{"compound": "IrW", "space_group": "I4_1/amd", "method": "r2SCAN-L", "formation energy per atom [eV atom⁻¹]": -0.1}
{"compound": "ordered Mg0.5Zn0.5O", "space_group": "P-3m1", "system": "+1% strain along [0001], no Poisson relaxation", "method": "rigid-ion Morse (force field)", "strain energy [meV/atom]": 0.949, "tension-positive uniaxial stress [GPa]": 3.260}
{"compound": "InBiS3", "space_group": "P2_1/m", "system": "-0.8% (010) biaxial strain", "method": "DD-RSH-CAM", "calculated direct band gap [eV]": 2.414, "observed": "InBiS3 (Pnma): band gap = 1.3 eV (film, 500 nm, optical absorption)"}
{"compound": "Mg2C3", "space_group": "C2/m", "method": "WC", "volume per atom [Å³ per atom]": 11}
{"compound": "GaInTeS2", "space_group": "Cmc2_1", "method": "PBE0", "calculated band gap Eg [eV]": 2.5}
{"compound": "ZnPd3O6", "space_group": "Cmmm", "method": "HSE06 hybrid DFT", "calculated direct band gap [eV]": 1.119}
{"compound": "copper germanium sulfide (Cu2GeS3)", "space_group": "Imm2", "method": "HISS", "remark": "doubtful", "calculated direct band gap [eV]": 1.022, "observed": "Cu2GeS3 (Cc): band gap = 1.59 eV (exciton photoluminescence)"}
{"compound": "CuW2Ta2", "space_group": "I4/mmm", "method": "EAM (force field)", "bulk modulus [GPa]": 185}
{"compound": "As5P3", "space_group": "P3m1", "system": "uniaxial strain ε = +2% along [11-20]", "method": "HISS+SOC", "calculated band gap Eg [eV]": 0.0}
{"compound": "WRu2Ni", "space_group": "I4/mmm", "system": "on the lattice of WCo2Ni", "method": "DFT (PBEsol)", "net magnetic moment μ [μB per atom]": 0.0}
{"compound": "ordered Cd0.25Mg0.75S", "space_group": "R3m", "system": "under 0.5 GPa", "method": "SevenNet-0 (machine-learned potential)", "remark": "without LO-TO splitting", "top zone-centre optical mode [cm-1]": 353}
{"compound": "MoGeO2", "space_group": "C2/m", "system": "-3% biaxial strain in the (010) plane, other dimensions held", "method": "DFT (PBEsol)", "wavenumber of the lowest-lying optical phonon at the Brillouin zone centre (negative if imaginary) [cm-1]": 63.47}
{"compound": "PdSr2O4", "space_group": "Cmmm", "method": "DFT-LDA", "remark": "without LO-TO splitting", "top zone-centre optical mode [cm-1]": 518}
{"compound": "Ru4RhAl5", "space_group": "P4/mmm", "method": "HSE06 hybrid DFT", "calculated band gap Eg [eV]": 0.0}
{"compound": "InSc2N3", "space_group": "Immm", "system": "under 10 GPa", "method": "HSE06 hybrid DFT", "calculated direct band gap [eV]": 2.907}
{"compound": "PtLaSbO6", "space_group": "P312", "system": "-1.6% (0001) biaxial strain", "method": "DFT (PBEsol)", "ε(0)": 14}
{"compound": "Zn2Ti3Zr3Si", "space_group": "P-62m", "method": "HSE06 hybrid DFT", "formation energy per atom [eV atom⁻¹]": -0.3}
{"compound": "SnIn2CdO6", "space_group": "R-3", "method": "PET-OMAD-S (machine-learned potential)", "volume per atom [Å³ per atom]": 13}
{"compound": "CdMg3ZnS2Te3", "space_group": "Cm", "system": "-2.4% biaxial strain in the (001) plane", "method": "r2SCAN meta-GGA", "volume per atom [Å³ per atom]": 28}
{"compound": "ordered Sr0.5Ca0.5O", "space_group": "P4/mmm", "method": "r2SCAN+SOC", "volume per atom [Å³ per atom]": 16}
{"compound": "Sr2HgF6", "space_group": "Immm", "method": "r2SCAN+D3(BJ)-ATM", "remark": "doubtful", "harmonic mean of the directional hole effective masses [m0]": 3.349}
{"compound": "CoPd3Si8", "space_group": "Cmmm", "system": "on the lattice of CoNi3Si8", "method": "HSE06 hybrid DFT", "calculated band gap Eg [eV]": 0.0}
{"compound": "CsKPbF6", "space_group": "P3m1", "system": "-3% biaxial strain in the (0001) plane", "method": "r2SCAN meta-GGA", "strain perpendicular to the (0001) plane [%]": 3.342}
{"compound": "Li2AuI", "space_group": "Fm-3m", "method": "rSCAN", "formation energy per atom [eV atom⁻¹]": -0.6}